First-principles data

GGA-PBEsol gives IrNiRu2 (space group P2/m, No. 10) (under an applied pressure of 5 GPa) a mean atomic volume of 12.7 Å³/atom. GGA-PBE predicts that Pt2Si3 (space group P-3m1, No. 164) has a mean atomic volume of 16.3 Å³/atom. GFN1-xTB (tight binding) gives karrooite (MgO5Ti2) (-2% isotropic strain within the (100) plane) a mean atomic volume of 9.7 Å³/atom. Measurements on unstrained MgO5Ti2 (Cmcm) find a volume of 11.37 Å³/atom (diffraction). PET-MAD-S 1.6+D3(BJ) (machine-learned potential) predicts that InS (space group P-6m2, No. 187) has a mean atomic volume of 26.2 Å³/atom. Experimentally, InS (Pnnm) has a volume of 23.29 Å³/atom (diffraction). revPBE+D3(BJ) gives lonsdaleite (C) (+1.6% isotropic strain within the (0001) plane) a mean atomic volume of 5.8 Å³/atom. Experiment gives unstrained C (P63/mmc) a volume of 5.66 Å³/atom (diffraction). r²SCAN gives Ge2HfPt (space group Pmn21, No. 31) a mean atomic volume of 17.8 Å³/atom. rev-vdW-DF2 predicts that h-BN (under an applied pressure of 3 GPa) has a mean atomic volume of 8.4 Å³/atom. In the lab, BN (P63/mmc) at ambient pressure shows a volume of 9.04 Å³/atom (diffraction). GGA-PBE gives Co2GdSi2 (space group I4/mmm, No. 139) a mean atomic volume of 14.9 Å³/atom.